According to DFT-HSE06, a (010)-oriented surface of TiBa₂S₄ (Pnma) (outermost layer S, subsurface Ba₂TiS₂, from the bulk band edges) has an electron affinity of 3.3 eV. At the DFT-r2SCAN level, a (101)-oriented surface of SnZnAg₂S₄ (I-42m) (outermost layer a half-occupied layer of Zn, subsurface S, from the bulk band edges) shows an electron affinity of 5.0 eV. At the DFT-r2SCAN level, a (10-1)-oriented surface of X2-Y₂SiO₅ (C2/c) (outermost layer O, subsurface O and Y, from the bulk band edges) shows an electron affinity of 1.9 eV. At the DFT-r2SCAN level, the (10-3) surface of Ca2B2O5 (P21/c) (ending in O (out of CaBO4) over CaBO, CaBO3 (out of CaBO4) and CaBO4, from the bulk band edges) shows an electron affinity of 0.7 eV. According to DFT-r2SCAN, a (010)-oriented surface of RuNa₂O₃ (C2/c) (outermost layer a half-occupied layer of Na₂Ru₂, subsurface 2 O, from the bulk band edges) has an electron affinity of 2.8 eV. According to DFT-HSE06, a (010)-oriented surface of AlCs₃Te₃ (P2₁/c) (outermost layer Cs, subsurface Te, from the bulk band edges) has an electron affinity of 1.3 eV. At the r2SCAN+U level, a (011)-oriented surface of MnBaP₂O₇ (P2₁/c) (outermost layer Ba, subsurface O, Mn and O, from the bulk band edges) shows an electron affinity of 0.6 eV. According to r2SCAN+rVV10, a (110)-oriented surface of DyK₃As₂S₈ (C2/c) (outermost layer K, subsurface As, from the bulk band edges) (remark: 4f levels left out) has an electron affinity of 3.7 eV. At the DFT-r2SCAN level, the (111) surface of Ag2O3 (Fdd2) (ending in O over Ag, from the bulk band edges) shows an electron affinity of 6.0 eV. At the DFT-r2SCAN level, a (110)-oriented surface of GaCuSeS (Cc) (outermost layer Cu, subsurface Se and Cu, from the bulk band edges) shows an electron affinity of 4.2 eV. According to r2SCAN+rVV10, a (011)-oriented surface of SnCa₂Se₃ (Immm) (outermost layer a half-occupied layer of Sn, subsurface Se, from the bulk band edges) has an electron affinity of 3.1 eV. At the DFT-r2SCAN level, a (01-12)-oriented surface of corundum-type In₂S₃ (outermost layer S, subsurface In, from the bulk band edges) shows an electron affinity of 5.4 eV. At the r2SCAN+rVV10 level, a (110)-oriented surface of GaBa₃Sb₃ (Pnma) (outermost layer Ba, subsurface Sb, Ba (out of BaSb), Sb (out of BaSb), Ga, Ba, Sb, Ba, Sb, Ba, Sb and Ga, from the bulk band edges) shows an electron affinity of 2.6 eV. At the DFT-r2SCAN level, a (001)-oriented surface of Zr₃PbO₈ (I-42m) (outermost layer 2 O, subsurface 2 Zr, from the bulk band edges) shows an electron affinity of 5.4 eV. According to DFT-r2SCAN, a (010)-oriented surface of CsHSi₂O₅ (Pnma) (outermost layer a half-occupied layer of O, subsurface a half-occupied layer of H, a half-occupied layer of O, Si, CsO, Si, 2 O, H, 2 O and Si, from the bulk band edges) has an electron affinity of 1.3 eV. At the r2SCAN+U level, the (100) surface of ZnMn2F6 (P42/mnm) (ending in 3 F over ZnMn2, from the bulk band edges) shows an electron affinity of 3.9 eV. At the DFT-r2SCAN level, the (001) surface of Sr3Cu2Fe2O5Se2 (I4/mmm) (ending in half a plane of Cu over Se, from the bulk band edges) shows an electron affinity of 4.3 eV. According to DFT-HSE06, a (001)-oriented surface of NbLuO₄ (P2/c) (outermost layer O, subsurface O and LuNb, from the bulk band edges) has an electron affinity of 3.6 eV. According to r2SCAN+U, a (10-11)-oriented surface of TbFe₃B₄O₁₂ (R32) (outermost layer O, subsurface O and B, from the bulk band edges) (remark: 4f levels left out) has an electron affinity of 4.6 eV. According to r2SCAN+rVV10, a (112)-oriented surface of In₂AsP (P-4m2) (outermost layer In₂AsP, subsurface In₂AsP, from the bulk band edges) has an electron affinity of 4.7 eV. At the DFT-r2SCAN level, a (100)-oriented surface of BeLiAs (P4/nmm) (outermost layer BeLiAs, subsurface BeLiAs, from the bulk band edges) shows an electron affinity of 3.0 eV. According to DFT-HSE06, a (010)-oriented surface of Fe₂GeO₅ (P-1) (outermost layer Fe₂O₄, subsurface FeGe₂O₄, from the bulk band edges) has an electron affinity of 4.2 eV. At the DFT-r2SCAN level, a (112)-oriented surface of scheelite-type VLuO₄ (I4₁/a) (outermost layer O, subsurface 2 O, from the bulk band edges) shows an electron affinity of 4.8 eV. According to DFT-r2SCAN, a (011)-oriented surface of Ga₂La₄O₉ cuspidine (outermost layer O, subsurface O and 2 Ga, from the bulk band edges) has an electron affinity of 1.4 eV. According to DFT-HSE06, the (110) surface of cubic SrTiO3 (Pm-3m) (ending in half a plane of O over SrTiO, from the bulk band edges) has an electron affinity of 3.8 eV. As measured, SrTiO3 (perovskite, Pm-3m) has an electron affinity of 4.1 eV (single crystal). According to DFT-HSE06, a (101)-oriented surface of Si₂BP (I-42d) (outermost layer Si, subsurface P, from the bulk band edges) has an electron affinity of 4.1 eV. At the DFT-r2SCAN level, a (001)-oriented surface of orthorhombic SrGe₂ (outermost layer Sr, subsurface 2 Ge, from the bulk band edges) shows an electron affinity of 2.5 eV. At the DFT-HSE06 level, a (001)-oriented surface of PdBi₂O₄ (P4/ncc) (outermost layer PdO₄, subsurface 4 Bi, from the bulk band edges) shows an electron affinity of 3.4 eV. According to DFT-HSE06, a (011)-oriented surface of LaP₇ (P2₁/c) (outermost layer a half-occupied layer of P, subsurface 2 P and LaP₂, from the bulk band edges) has an electron affinity of 4.3 eV. At the DFT-r2SCAN level, the (110) surface of AgCd2GaS4 (I-42m) (ending in S over 2 Cd, from the bulk band edges) shows an electron affinity of 4.7 eV. At the DFT-r2SCAN level, a (001)-oriented surface of Ir₂S₃ (Pbcn) (outermost layer a half-occupied layer of S, subsurface S and Ir, from the bulk band edges) shows an electron affinity of 5.0 eV. According to r2SCAN+U, a (001)-oriented surface of CrBa₂O₄ (P2₁/c) (outermost layer Ba, subsurface O, pattern: 1 of 2 that end so, from the bulk band edges) has an electron affinity of 0.4 eV.